{"compound": "GaIn3As4", "space_group": "P-4m2", "system": "(110) biaxial strain, ε = +0.75%", "method": "HSE", "calculated band gap [eV]": 0.46, "experimental value": "unstrained GaIn3As4 (alloy, F-43m): band gap 0.57 eV (13 K, photoluminescence)"}
{"compound": "Zn4KP2As", "space_group": "P4/mmm", "system": "fixed RbZn4P2As cell", "method": "HSE", "calculated band gap [eV]": 1.02}
{"compound": "In6PAs5", "space_group": "P3m1", "method": "HSE", "calculated band gap [eV]": 0.56}
{"compound": "K2InTlI6", "space_group": "R3", "method": "HISS", "calculated band gap [eV]": 2.25}
{"compound": "CsScTe2", "space_group": "R3m", "method": "GGA-PBEsol", "calculated band gap [eV]": 0.76}
{"compound": "sodium cyanide (NaCN)", "space_group": "Pnma", "method": "GGA-PBEsol", "calculated band gap [eV]": 5.82}
{"compound": "alpha-Sn", "space_group": "Fd-3m", "system": "at 0.5 GPa", "method": "HSE", "calculated band gap [eV]": 0.00, "experimental value": "Sn (α, Fd-3m) at ambient pressure: band gap 0.0 eV (300 K)"}
{"compound": "CdNaRb2F6", "space_group": "Fm-3m", "method": "optPBE-vdW", "calculated band gap [eV]": 0.00}
{"compound": "SnZn4GeO8", "space_group": "C2/m", "method": "HSE", "calculated band gap [eV]": 2.32}
{"compound": "PtTiCaSrO6", "space_group": "I-4", "method": "LAK", "calculated band gap [eV]": 1.48}
{"compound": "GaAgScLi", "space_group": "I-4m2", "method": "r²SCAN", "remark": "doubtful: the gap is so narrow that the bands may be crossed or inverted", "calculated band gap [eV]": 0.07}
{"compound": "BiSbSe3", "space_group": "P2_1/m", "method": "GLLB-SC", "calculated band gap [eV]": 1.16}
{"compound": "silica (SiO2)", "space_group": "C222_1", "system": "under +3.6% shear between [100] and [010]", "method": "HSE", "calculated band gap [eV]": 7.51, "experimental value": "unstrained SiO2 (phase not stated): band gap 9.0 eV (300 K)"}
{"compound": "HgMgTe2", "space_group": "Cm", "method": "HSE", "calculated band gap [eV]": 1.43}
{"compound": "ZrBaLi2O4", "space_group": "I-42m", "method": "r²SCAN", "calculated band gap [eV]": 4.70}
{"compound": "FrMnBr2Cl", "space_group": "Cmcm", "method": "MGGAC", "remark": "not the ground state", "calculated band gap [eV]": 3.06}
{"compound": "SbGa3Se4TeS", "space_group": "Cm", "method": "HSE", "calculated band gap [eV]": 1.45}
{"compound": "ScGd3C", "space_group": "Pm-3m", "system": "fixed Gd3ScO cell", "method": "HSE", "calculated band gap [eV]": 0.00}
{"compound": "VMnZn", "space_group": "I4mm", "method": "HSE", "calculated band gap [eV]": 0.00}
{"compound": "Sr4SbPBr2", "space_group": "I-4m2", "method": "HSE", "calculated band gap [eV]": 1.89}
{"compound": "CuBa4", "space_group": "Pm-3m", "system": "fixed Ba4Pt cell", "method": "vdW-DF-C09", "calculated band gap [eV]": 0.00}
{"compound": "Al2PtRhTi2", "space_group": "P-6m2", "method": "HSE", "calculated band gap [eV]": 0.00}
{"compound": "GaIn2Sc2N5", "space_group": "C2/m", "method": "HSE", "calculated band gap [eV]": 2.52}
{"compound": "LiYRhAs", "space_group": "F-43m", "system": "on the lattice of LiYRhSb", "method": "SCAN", "calculated band gap [eV]": 0.00}
{"compound": "SnAuY", "space_group": "P6_3mc", "method": "GGA-PBEsol", "calculated band gap [eV]": 0.00}
{"compound": "Li3CsCl4", "space_group": "Cmmm", "method": "HISS+SOC", "calculated band gap [eV]": 6.30}
{"compound": "Fe5Ru", "space_group": "C2/m", "method": "optB86b-vdW", "calculated band gap [eV]": 0.00}
{"compound": "Cs2K2Cd4AsP3", "space_group": "Cm", "system": "at 2 GPa", "method": "CAM-B3LYP", "calculated band gap [eV]": 3.34}
{"compound": "GeSi2", "space_group": "P-3m1", "method": "LDA+SOC", "calculated band gap [eV]": 0.39}
{"compound": "SrLiAs", "space_group": "P4/nmm", "method": "DD-r²SCANH", "calculated band gap [eV]": 1.65}
{"compound": "SbS", "space_group": "P-3m1", "system": "under +0.75% shear between [11-20] and [0001]", "method": "r²SCAN0", "calculated band gap [eV]": 0.00}
{"compound": "NiTl2Br5", "space_group": "I4mm", "method": "LDA", "remark": "doubtful: the gap is so narrow that the bands may be crossed or inverted", "calculated band gap [eV]": 0.08}